When the alpha-cristobalite silica(001) surface (P4₁2₁2) (film 10.7 angstroms in thickness) is calculated with HSEsol, the calculated minimum direct band gap is 5.375 eV. As measured, bulk SiO2 (P42/mnm) has an optical gap of 8.75 eV (single crystal, 290 K, optical absorption threshold).
We ran WC on rhombohedral RbO₃Br (R3m) and found that its V/N is 16.9 Å³ per atom.
We ran HSE06@PBE on a two-dimensional (2D) nanosheet of rhombohedral antimony trisulfide (R3̄m) (layer count 2) and found that its calculated minimum direct band gap is 0.860 eV. Measurements on bulk Sb2S3 (Pnma) find a smallest direct gap of 1.72 eV (single crystal, direct, optical absorption).
We ran PBE on orthorhombic Ti₂SnO₆ (C222) and found that its formation energy from the elements is -2.46 eV per atom.
When Ni2GeSi (Pmc21) is calculated with r2SCAN+rVV10, the formation energy from the elements is -0.37 eV per atom.
We ran PBE on a (11-20) film of CrNiTe2 (about 8 Å thick, with Se for the outermost Te) and found that its average nearest-neighbor distance is 2.513 Å, its thickness t measured between outermost atomic centres is 5.930 Å and its distance from a substituted site to the nearest host atom in the film is 2.424 Å.
We ran r2SCAN+rVV10 on a neutral O interstitial in LaY3O6 (P3m1) (30-atom cell) and found that its calculated widest band gap in the vicinity of the Fermi level is 4.260 eV and its calculated electronic gap between occupied and empty levels is 4.260 eV.
We ran PBEsol on a neutral Rh monovacancy (V_Rh) in tetragonal Al₂Rh (P4/mmm) (in the aluminum-rich limit, using a cell of 24 atoms) and found that its E_f is 0.92 eV.
We ran PBEsol on tetragonal ordered NaTa₀.₅Nb₀.₅O₃ (P4/m) (remark: doubtful) and found that its harmonic average of the effective mass of holes over crystal directions is 1.626 m_0.
We ran r2SCAN on the orthorhombic NiAl₂(001) surface (Immm) (film 16.0 angstroms in thickness) (remark: doubtful: it includes the strain energy of another functional's geometry) and found that its γ_surf is 1.80 J m⁻².
When the (11-20) surface of InAlO3 (R3c) (10.3 Å film) is calculated with PBE+D3(BJ) (remark: doubtful: it includes the strain energy of another functional's geometry), the γ_surf is 1.55 J m⁻².
We ran r2SCAN+D3(BJ) on a sheet of WMo2S3Se3 (Cm) (1 layer) and found that its formation energy from the elements is -0.78 eV per atom.
When a neutral N vacancy (site 1 of 4) in α-Si3N4 (P31c) (28-atom cell) is calculated with PBEsol, the average outward displacement of the defect's nearest neighbors is -0.057 Å and the maximum change in position of a host atom is 0.204 Å.
When As substituting for Ge (next to 2 Ge and 2 Sn) in Ge3Sn (C2/m) (1 in 24) is calculated with PBE, the DOS near EF (about ±0.4 eV) is 0.167 states/eV per atom.
When a two-dimensional (2D) nanosheet of rhombohedral ordered In₀.₅Ga₀.₅Se₀.₅Te₀.₅ (R3m) (layer count 3) is calculated with SCAN (remark: doubtful), the E_vac − E_CBM is 5.06 eV.
When the B2 MgAg(110) surface (film 13.9 angstroms in thickness) is calculated with PET-MAD-S 1.6 (machine-learned potential), the γ_surf is 0.98 J m⁻².